In the lab, unstrained ZrO2 (monoclinic, P21/c) shows a smallest direct gap of 5.3 eV (electron energy loss spectroscopy). According to CAM-B3LYP, anatase-type ZrO2 (I41/amd) (+1.2% biaxial strain in the (110) plane) has a calculated smallest direct gap of 8.994 eV.
At the HSE12 level, SnSi7 (Pmm2) shows a calculated smallest direct gap of 1.154 eV.
At the PBEsol level, Zn2SnGeN4 (I-4) (-1% uniaxial strain along [001]) shows a calculated smallest direct gap of 0.752 eV.
According to r²SCANh, Al2NP (Pmn21) (-2% biaxial strain in the (001) plane) has a calculated smallest direct gap of 1.229 eV.
In the lab, ZnGa2Se4 (I-4) shows a band gap of 2.2 eV (defect chalcopyrite, 298 K, approximate). According to HSE06, defect chalcopyrite zinc gallium selenide has a calculated smallest direct gap of 2.533 eV.
According to sX-LDA, tetragonal Ag$_{2}$BInS$_{4}$ (I-4, No. 82) ((001)-plane biaxial strain: +1%) has a calculated smallest direct gap of 2.155 eV.
According to MS0, tetragonal ClLiORb$_{2}$ (P4/mmm, No. 123) has a calculated smallest direct gap of 2.900 eV.
At the PBEsol level, Mg3CdO4 (Cmmm) (at 15 GPa) shows a calculated smallest direct gap of 3.015 eV.
At the PBEsol0 level, tetragonal AgAs$_{2}$In$_{3}$Se$_{2}$ (P-4m2, No. 115) shows a calculated smallest direct gap of 1.079 eV.
At the B1WC level, In5P4As (R3m) shows a calculated smallest direct gap of 1.008 eV.
According to WC, orthorhombic Li$_{2}$S$_{3}$Si (Cmc2$_{1}$, No. 36) (at 4 gigapascals) has a calculated smallest direct gap of 3.091 eV.
As measured, MgSiN2 (Pna21) has a smallest direct gap of 6.35 eV (film, optical transmittance). At the PBEsol level, chalcopyrite MgSiN2 (I-42d) (+1% biaxial strain in the (001) plane) shows a calculated smallest direct gap of 3.555 eV.
Experiment gives GaAs0.5Sb0.5 (alloy, F-43m) a band gap of 0.81 eV. According to HSE06, Ga2AsSb (P3m1) has a calculated smallest direct gap of 0.175 eV.
At the LDA level, BeMgCd2Te4 (P-42m) (-1.6% biaxial strain in the (001) plane) shows a calculated smallest direct gap of 1.299 eV.
At the DSH level, cubic rubidium tetrahydroborate (F-43m, No. 216) shows a calculated smallest direct gap of 9.969 eV.
According to HISS, trigonal AgIrS$_{2}$ (P-3m1, No. 164) (with the lattice vectors of NaIrS$_{2}$) has a calculated smallest direct gap of 2.257 eV.